First-principles data

Q: What does RPBE on rescaled r2SCAN geometries give for H bound to the Si vacancy in orthorhombic ZrSi2 (Cmcm) (lowest in energy of the symmetry-distinct Si sites) (remark: not checked against measurements)?
A: The log10 of the vacancy concentration per host atom required to trap 50% of the H at 100 °C is -13.8, the log10 of the vacancy concentration per host atom required to trap 50% of the H at 400 °C is -7.8 and the log10 of the vacancy concentration per host atom required to trap 50% of the H at 800 °C is -5.1.

Q: What does ωB97M-V//ωB97X-D3(BJ) give for gaseous GaF2Br (name: bromodifluorogallium)?
A: The Br 4p character of the orbital vacated on vertical ionization is 95 % and the hole-orbital RMS radius (vertical ionisation) is 1.3 angstrom.

Q: What does DFT-r2SCAN give for orthorhombic CaSn (Cmcm) (axis convention c < a < b)?
A: The unit-cell parameter a is 4.817 angstrom, the cell length b is 11.521 angstrom and the c lattice constant is 4.371 angstrom.
As measured, CaSn (Cmcm) has a = 4.81, b = 11.54, c = 4.35 Å (base-centered orthorhombic Cmcm, single crystal, single-crystal X-ray diffraction, on the paper's own axes).

Q: What does r2SCAN+rVV10 give for the etch step *HfF4 + HCl(g) → *HfF4-Cl + H (on 1 O) (HCl splitting its H-Cl bond) on m-HfO2(-111) fluorinated to 18.3 F per nm² (initial bond lengths at one Hf site: Hf–O 1.96, 1.98, 2.22 Å, Hf–F 2.01, 2.05, 2.14, 2.34 Å, cell area 1.31 nm²) (remark: not checked against measurements; the surface is metastable, as it has a lower form)?
A: The Ea from the adsorbed state is 1.10 eV, the ETS relative to the separated reactants is 0.70 eV, the activation energy of the reverse reaction is 0.06 eV and the overall barrier (largest rise from any state to a later one) is 1.10 eV.

Q: What does DFT-PBEsol give for a 3-atom Ni cluster on θ-TaN(0001) with a full layer of NH in the sites of the next N (most stable structure located, not reacted with the substrate) (remark: the same calculation in r2SCAN+rVV10 missed its lab check; a much lower form may have been missed; rests on an intact structure that is metastable against reacting with the surface; an idealized termination)?
A: The island binding energy per atom with respect to well-separated adatoms (> 0 if bound) is 0.04 eV, the detachment energy of one atom to an isolated adatom is 1.11 eV, the E_form per atom (vs. bulk metal) is 2.14 eV and the Eb = (E_slab + n E_atom − E_cluster/slab)/n is 3.32 eV.

Task: estimate the rev-vdW-DF2 result for the H2/Mo(321) adsorption system (remark: this method missed its lab check).
Answer: adsorption energy E_ads (negative = bound) -0.44 eV

Task: estimate the DFT-HSE06 result for an O vacancy near the interface of monoclinic HfO2(001) on amorphous SiO2 (1.7 Å into the monoclinic HfO2 from interface 2, at a site bonded to 3 Hf) (remark: one site in one model; this method missed its lab check; includes rebonding).
Answer: ΔQ (0/-2) 11.8 amu^½ Å

Q: What does harmonic transition-state theory on RPBE//rev-vdW-DF2 give for dissociation of adsorbed SiHF3 into adsorbed SiF3 and an adsorbed H atom on Si-terminated PtSi(011) (axes b < a < c) (remark: the reactant is unbound in this method, so this means little)?
A: The log10 of the rate constant of the forward reaction in s⁻¹ at 200 °C is 7.8, the log10 of the rate constant of the forward reaction in s⁻¹ at 300 °C is 8.5 and the log10 of the rate constant of the forward reaction in s⁻¹ at 400 °C is 8.9.

Task: estimate the ωB97M-V//PBE0-D3(BJ) result for the gas-phase reaction WOF4(PMe3) → WOF4 + PMe3 (remark: this method missed its lab check).
Answer: bond dissociation energy at 298 K (as an enthalpy) 91.1 kJ/mol, reaction free energy at 298 K and 1 bar 49 kJ/mol, reaction free energy at 500 K and 1 bar 18 kJ/mol and reaction free energy at 700 K and 1 bar -12 kJ/mol

Q: What does PBEsol (partly with r2SCAN force constants) + T-matrix and Boltzmann transport give for silicon replacing indium in cubic InP (F-43m) (1×10²⁰ cm⁻³ of defects in the +1 charge state, neglecting phonon-carrier scattering) (remark: the same calculation in r2SCAN missed its lab check on dopants that give free carriers; the defect's scattering is probably a little low)?
A: The κ_lat at 300 K with the defect modeled as a pure force-constant perturbation is 32.3 W/mK.

Q: What does transition-state theory on optB88-vdW//r2SCAN+rVV10 give for the reaction MoCl5 → MoCl4* + Cl* at a full inhibitor layer of acetylacetone (enol) (bound by Hacac → C5H7O2* + ½ H2; 2.7 per nm²), less one molecule per cell, on bare Co(0001) (1.47 nm² cell, gas at 10 Pa) (remark: not checked against measurements; the product can fall back, so it assumes a further step that takes 1 s; with estimated vibrations)?
A: The log10 of the net rate per site in s⁻¹ at 250 °C, ignoring competing reactions is -9.1, the log10 of the net rate per site in s⁻¹ at 400 °C, ignoring competing reactions is -7.1 and the log10 of the net rate per site in s⁻¹ at 550 °C, ignoring competing reactions is -5.8.

Task: estimate the DFT (LDA) result for (Y, Nb) co-doped CaTiO3 perovskite (1 Y and 1 Nb on Ti sites per 8 f.u.) (lowest-energy config. found, stress = 0, SG P1, pseudocubic a ≤ b ≤ c) (remark: the same calculation in r2SCAN+rVV10 missed its lab check; the cell is polar, so this may be a frozen ferroelectric's response).
Answer: wavenumber of the soft transverse optical phonon polarised along a 96 cm^-1, soft-mode wavenumber along b 50 cm^-1, soft-mode frequency along the c axis 131 cm^-1, ratio of the soft-mode dielectric strength to the ionic permittivity along a 0.39, soft-mode fraction of the ionic dielectric constant along b 0.54 and relative weight of the soft mode in the phonon part of the permittivity (E ∥ c) 0.21

Q: What does r2SCAN+rVV10 give for HNEt2 adsorbed on β-Si3N4(0001) with 6.0 NH2 and 6.0 NH per nm² (adsorbed without dissociation, 0.67/nm²)?
A: The surface distortion energy is 0.01 eV, the adsorbate distortion energy is 0.01 eV, the interaction energy of the deformed adsorbate and surface is -0.51 eV and the non-local van der Waals contribution to the adsorption energy is -0.26 eV.

Task: estimate the ωB97M-V/SMD//B3LYP-D4 result for the aqueous cleavage of the Si-Si bond of SiH(NH2)2-SiH3 (a cluster model of silicon-rich nitride) by HF2⁻ (microsolvated by 3 extra waters, 1 mol/L etchant, associative route) (remark: this method missed its lab check).
Answer: Eel(reactant complex) − Eel(separated reactants) -36.8 kJ/mol, electronic energy of the Si–F bond-forming first transition state with respect to the separated reactants -40.4 kJ/mol, electronic energy of INT1 (adduct) relative to the isolated reactants -98.6 kJ/mol, Eel(TS2, Si–F forming) − Eel(separated reactants) -55.6 kJ/mol, ΔEel(separated reactants → adduct IM2) -82.9 kJ/mol and electronic energy of the third transition state relative to the separated reactants (Si-Si breaks) -60.3 kJ/mol

Task: estimate the scalar-relativistic r2SCAN result for the isolated neutral Cd–Te diatomic system (lowest state found, E_int/Vnn, with Vnn the nuclear repulsion energy) (remark: not checked against measurements).
Answer: Coulomb screening function at an internuclear distance of 0.35 Å 0.0902, Coulomb screening function at an internuclear distance of 0.4 Å 0.0717, Coulomb screening function at an internuclear distance of 0.45 Å 0.0586, Coulomb screening function at an internuclear distance of 0.5 Å 0.0484, Coulomb screening function at an internuclear distance of 0.6 Å 0.0330 and Coulomb screening function at an internuclear distance of 0.7 Å 0.0224

Task: estimate the optB88-vdW//rev-vdW-DF2 result for Rh(Me-amd)(CO)2 adsorbed on Rh(111) (Me-amd: N,N'-dimethylacetamidinate) (remark: the same calculation in rev-vdW-DF2 missed its lab check on binding energies).
Answer: harmonic Gibbs free energy of adsorption at 10 Pa and 200 °C -1.92 eV, harmonic Gibbs free energy of adsorption at 10 Pa and 300 °C -1.59 eV and harmonic Gibbs free energy of adsorption at 10 Pa and 400 °C -1.26 eV

Q: What does DFT-PBEsol give for polar orthorhombic (Pca21) Hf0.5Zr0.5O2 with Ce on 12.5% of the cation sites ((001) film at 0% biaxial strain, one quasi-random Hf14Zr14Ce4O64 cell, single domain, axis 1 the long one and 3 along the polarization as counted from fluorite) (remark: not checked against measurements)?
A: The second-order elastic constant C11 is 349 GPa, the second-order elastic constant C22 is 374 GPa, the second-order elastic constant C33 is 369 GPa, the second-order elastic constant C23 is 135 GPa, the second-order elastic constant C13 is 120 GPa and the second-order elastic constant C12 is 145 GPa.

Task: estimate the scalar-relativistic MP2 result for the isolated neutral Ti–As diatomic system (collision: head-on, energy: CM frame, electronic state: lowest found) (remark: not checked against measurements).
Answer: distance of closest approach r0 at E = 100 eV 1.016 angstrom, distance of closest approach r0 at E = 300 eV 0.771 angstrom, distance of closest approach r0 at E = 1000 eV 0.535 angstrom and distance of closest approach r0 at E = 3000 eV 0.3736 angstrom

Q: What does r2SCAN+rVV10 give for formerly bare AlN(10-10) after exchanging 3.2 N per nm² for Br at 3 Br per N (0.93 nm^2 surface supercell) (remark: a rebuilt layer, which a real surface needn't reach)?
A: The initial-state mean Bader charge of the surface aluminum atoms that go on to bond 1 added Br is 2.47 e, the mean Bader charge of surface Al bonded to 1 added Br, after modification is 2.47 e, the average backbond length to N before the modification for surface Al bound to 1 of the added Br (intact backbonds only) is 1.857 angstrom and the mean bond distance from surface Al carrying 1 added Br to its back-bonded N neighbours, intact bonds, after modification is 1.861 angstrom.

Q: What does DFT-HSE06 give for interstitial Hf in diamond cubic Si (Fd-3m) (in the lowest form on its migration path) (remark: the same calculation in r2SCAN missed its lab check)?
A: The charge-state +1 relaxation volume, Fermi level pinned to the valence band edge is 14.0 Å³ and the ΔV_rel (q = +1, EF = EC) is 11.1 Å³.

Q: What does DFT-r2SCAN give for an O atom (bonded to 3 In and 1 Ga; 2.38 Å from the defect) at an O vacancy holding two H (charge +2; as one H on metal and a hydroxyl; the missing O was bonded to 1 In and 2 Ga; nearest metals Ga at 1.7 Å, Ga at 2.2 Å, In at 2.4 Å, In at 3.2 Å and Ga at 3.4 Å) in non-crystalline In-Ga oxide of metal composition In:Ga = 3:1 (remark: such values missed their lab check; a learned potential made the glass; includes a lasting rearrangement of the glass)?
A: The ¹⁷O quadrupolar coupling constant C_Q is -2.93 MHz and the asymmetry parameter η of the electric field gradient tensor is 0.42.

Task: estimate the HSE06-D3(BJ)//r2SCAN+rVV10 result for the reaction Zr(OCH3)* + F* + Si(CH3)3(OCH3)(g) → Zr(OCH3)2* + SiF(CH3)3(g) at a top Zr atom (originally bonded to 6 F) on ZrF4(-111) in the β phase (1.80 nm^2 surface supercell) (remark: not checked against measurements).
Answer: reaction energy of ligand uptake -0.20 eV

Task: estimate the PBE0-D3(BJ)//ωB97X-D3(BJ) result for the gas-phase dissociation Ni(CO)2(py) → Ni(CO)2 + pyridine (py: pyridine) (remark: not checked against measurements).
Answer: bond dissociation energy at 0 K 1.08 eV

Task: estimate the HSE06-D3(BJ)//r2SCAN+rVV10 result for the reaction [C5H13O2Si]* + Ru(dmbd)(CO)3 → [C5H13O2Si]Ru(dmbd)(CO)2* + CO (Ru(dmbd)(CO)3 = tricarbonyl(2,3-dimethylbutadiene)ruthenium) at a full inhibitor layer of trimethoxy(propyl)silane (bound by Si(nPr)(OMe)3 + H* → SiC5H13O2* + CH4O; 2.8 per nm²), less one molecule per cell, on amorphous SiO2 surface bearing 4.1 OH groups per nm² (simulation cell cross-section 1.45 nm²) (remark: not checked against measurements; one patch of a glass that a learned potential made; the slab has a lower form).
Answer: reaction energy before product desorption, relative to the separated reactants 0.98 eV and ΔE, separated reactants → separated products 1.12 eV